1. Lu3NS3 (R3c, #161): r²SCAN magnetic moment per atom 0.0 μB/atom
2. NaYBeF6 (P-6, #174): HSE06 calculated minimum direct energy gap 9.16 eV
3. CaLuO2(NO2) (Cmm2, #35): HSE06 E_f -2.2 eV per atom
4. Sc3Ti2AlGe2 (Cmcm): PBE magnetic moment per atom 0.1 μB/atom
5. SnTa2O6 (C2/c): r2SCAN+rVV10 average volume per atom 13 A^3/atom; vs measured: SnTa2O6 (Cc): volume 12.85 Å³/atom (diffraction)
6. Ca2LaH7 (R3m, #160): r2SCANh E_f -0.7 eV per atom
7. Cs2PdF4 (P42/mnm): PBEsol, on the structure from r2SCAN+rVV10 electronic dielectric constant calculated with PBEsol 2.42
8. ferric hydroxide (Fe(OH)3) (Cc, #9): r2SCAN+U+rVV10 E_f -1.3 eV per atom; vs measured: Fe(OH)3 (phase not stated): formation enthalpy -823 kJ/mol, or -1.219 eV/atom (298 K, precipitate)
9. Rh8Hg2Cd3Sn3 (Pm-3m, #221): r²SCAN B0 169 GPa
10. MgCrP (Pnma, #62): r²SCAN average volume per atom 16 A^3/atom
11. Fe2BP3O12 (P6_3/m, #176): r2SCAN+U magnetic moment per atom 0.0 μB/atom
12. Cs3SbS2F4 (P1, #1): r2SCAN+rVV10 mass density 4.14 g/cc, decomposition energy ΔEd (compound minus competing phases) 56 meV per atom
13. La3CuSnS7 (P6_3, #173): DD-r2SCANH with spin-orbit coupling DD-r²SCANH direct–fundamental gap difference Eg,dir − Eg 0.02 eV
14. Na2RhAs (Cmcm, #63): r²SCAN mass density 4.41 g/cc, decomposition energy ΔEd (compound minus competing phases) 167 meV per atom, atomization energy per atom 2.95 eV per atom, electronic density of states at the Fermi level N(EF) 0.30 per eV per atom
15. CsInSe2 (C2/c, #15): HSE06 with spin-orbit coupling calculated band-gap energy 2.9 eV; vs measured: CsInSe2 (phase not stated): band gap 2.81 eV
16. USbS (P4/nmm): PBEsol mass density 9.91 g/cc, electronic density of states at the Fermi level N(EF) 1.98 per eV per atom